- CoCuIn3 [P3m1], +2% biaxial strain in the (11-20) plane: SevenNet-0 (machine-learned potential) strain-induced change in total energy 4.141 meV atom⁻¹, average in-plane normal stress (+ tensile, − compressive) 1.658 GPa
- Ba₄CaTe₅ [No. 139]: DFT (r2SCAN) lowest Γ-point phonon frequency excluding acoustic modes (imaginary reported as negative) 27.00 cm⁻¹
- LiYS₂ [No. 141], (001)-plane biaxial strain: +1.6%, cell clamped out of plane: hybrid DFT (HSE06) theoretical E_g^dir 2.986 eV
- AsSeBr [No. 156]: rev-vdW-DF2 formation energy from the elements -0.4 eV/atom
- W₃TiC₄ [No. 35]: hybrid DFT (HSE06) DOS within ~0.2 eV of E_F 0.476 states/eV per atom
- Ta3Ru [Pm-3n]: DFT-PBEsol ν (Hill average) 0.321, polycrystalline longitudinal sound velocity 4.888 km/s, transverse wave speed c_T in a polycrystalline solid 2.512 km/s, Debye characteristic temperature from elastic data 327.9 K
- Al₃PAs₂ [No. 36]: PBEsol+D3 theoretical electronic band gap 1.7 eV
- Sr₂RuGa [No. 160]: PBEsol+DMFT largest lasting magnetic moment of any d shell in the paramagnetic regime 0.105 μB, largest instantaneous d-shell magnetic moment 1.379 μB, mass enhancement m*/m 1.090
- BaCu₂HfS₄ [No. 23], with the lattice vectors of BaCu₂HfSe₄: DFT (r2SCAN) average nearest-neighbor distance ⟨d_NN⟩ 2.381 Å, mean S-site bond distance (CN = 2) 2.310 Å
- CaLa₂ZrO₆ [No. 146]: SG4 (remark: doubtful) hole effective mass (harmonic mean over directions) 2.352 mₑ
- Hf₃ZrCN₃ [No. 47]: hybrid DFT (HSE06) DOS within ~0.2 eV of E_F 0.240 states/eV per atom, arithmetic mean of the Voigt and Reuss shear moduli 187.6 GPa, modulus of elasticity (Hill average) 458.0 GPa, ν (Hill average) 0.221, polycrystalline longitudinal sound velocity 6.631 km/s, transverse wave speed c_T in a polycrystalline solid 3.969 km/s
- Nb₂O₅ [No. 12], uniaxial strain ε = +1.6% along [100]: hybrid DFT (HSE06) theoretical E_g^dir 4.153 eV; vs lab value: unstrained Nb2O5 (orthorhombic T-phase, Pbam): band gap 3.42 eV (powder, UV-vis spectroscopy)
- YAlN2 [P3m1]: MVS hole effective mass (harmonic mean over directions) 1.799 mₑ
- Nb₂IrCu [No. 123]: DFT (r2SCAN) (remark: doubtful) Fermi-surface average of v_F 4.197 10⁵ m/s
- MgMnNi₄Au₂N₂ [No. 139], (100)-plane biaxial strain: -3%, cell clamped out of plane: hybrid DFT (HSE06) (remark: not the ground state) magnetic moment 0.5 μB/atom
- cubic CdS [No. 216], uniaxial strain ε = +0.75% along [111]: vdW-DF2 strain-induced change in total energy 0.212 meV atom⁻¹, σ (uniaxial, tension positive) 0.431 GPa